Computed values

At the PBEsol+SOC level, orthorhombic Co₆Fe₅Si (001) (Immm) (5.9 Å slab) shows a calculated electronic band gap of 0.00 eV.
At the rSCAN level, tetragonal PbBaCl₄ (101) (P4/mmm) (8.2 Å slab) shows a calculated electronic band gap of 3.83 eV.
At the HSE06 level, monoclinic AuAgSb₂Te₂ (Cm) (remark: doubtful: it relaxed to a cell whose proportions differ from the given one's by over 8%) shows a calculated electronic band gap of 0.00 eV.
At the HSE06 level, a (10-11) film of Ti2Ta (about 9 Å thick, with Sc for the outermost Ti) shows a calculated electronic band gap of 0.00 eV.
According to HSE12s, monoclinic Sc₆GeS₅ (010) (C2/m) (16.5 Å slab) has a calculated electronic band gap of 0.00 eV.
According to HISS, an ultrathin sheet of monoclinic Bi₂NiF₈ (C2/m) (2 ML) (remark: not the ground state) has a calculated electronic band gap of 6.35 eV.
According to r²SCAN, monoclinic TiSc₄O₄Se₄ (C2/m) has a calculated electronic band gap of 0.21 eV.
According to HSE06, tetragonal Zn₂AgMg (100) (I-4m2) (8.2 Å slab) has a calculated electronic band gap of 0.00 eV.
At the PBEsol level, monoclinic Al₂SeSTe (Cc) shows a calculated electronic band gap of 2.45 eV.
According to r²SCAN, the (110) surface of YNiF5 (C2/c) (10.1 Å film) (remark: not the ground state) has a calculated electronic band gap of 2.57 eV.
At the vdW-DF level, tetragonal InCo₂Nb₂ (100) (P4/mbm) (7.0 Å slab) shows a calculated electronic band gap of 0.00 eV.
At the HISS+SOC level, cubic BNbO₄ (110) (F-43m) (8.1 Å slab) shows a calculated electronic band gap of 2.34 eV.
According to vdW-DF2, PtSTe (P21/m) has a calculated electronic band gap of 0.00 eV.
At the PBEsol level, ZrNiPt7 (Fmm2) shows a calculated electronic band gap of 0.00 eV.
At the HSE12s level, tetragonal Ti₂ZrScP₂ (100) (I4mm) (7.3 Å slab) shows a calculated electronic band gap of 0.00 eV.
At the HSE12s+SOC level, the (010) surface of Cu2HgSiS3Se (Cm) (7.8 Å film) shows a calculated electronic band gap of 2.32 eV.
At the HSE06 level, orthorhombic Cu₂Y₂Mg₃ (Cmmm) (remark: doubtful: it relaxed to a cell whose proportions differ from the given one's by over 8%) shows a calculated electronic band gap of 0.00 eV.
According to LDA, an ultrathin sheet of monoclinic ScIBr (P2₁/m) (4 ML) has a calculated electronic band gap of 0.00 eV.
At the LAK level, orthorhombic Cu₂Co₂YMg (Imm2) shows a calculated electronic band gap of 0.00 eV.
According to HSE06, trigonal Ga₂Au₂CaSr (P-3m1) has a calculated electronic band gap of 0.00 eV.
At the HSE06 level, tetragonal W₈Nb (100) (I4/mmm) (9.5 Å slab) shows a calculated electronic band gap of 0.00 eV.
According to r²SCAN, tetragonal GaCd₂AgS₄ (I-42m) has a calculated electronic band gap of 1.45 eV. In experiments on GaCd2AgS4 (Pmn21), the band gap is 2.15 eV (300 K).
At the HSE12s level, rhombohedral PtRu (10-11) (R-3m) (4.7 Å slab) shows a calculated electronic band gap of 0.00 eV.
According to HISS, tetragonal Zn₄CdS₄Se (I-4m2) has a calculated electronic band gap of 3.15 eV.
At the r²SCAN level, tetragonal Pd₅Zr₃ (P4/mmm) shows a calculated electronic band gap of 0.00 eV.
According to r²SCAN, hexagonal GaPd₂Ba (P6₃/mmc) has a calculated electronic band gap of 0.00 eV.
According to LDA+U, tetragonal NiK₂O₂ (110) (I4/mmm) (11.1 Å slab) has a calculated electronic band gap of 1.68 eV.
According to HSE12, monoclinic TiSrO₃ (P2₁/m) has a calculated electronic band gap of 6.29 eV. Measurements on TiSrO3 (Pm-3m) find a band gap of 3.2 eV (298 K).
At the HISS level, trigonal In₂AuNiPd (11-20) (P3m1) (8.7 Å slab) shows a calculated electronic band gap of 0.00 eV.
At the HSE06 level, the (100) surface of Ti2TaAl9 (C2/m) (20.5 Å film) shows a calculated electronic band gap of 0.00 eV.
At the optPBE-vdW level, hexagonal Ru₃Co₃Ge₂Si (P-62m) shows a calculated electronic band gap of 0.00 eV.
According to r²SCAN, cubic NiPdSb (F-43m) has a calculated electronic band gap of 0.00 eV.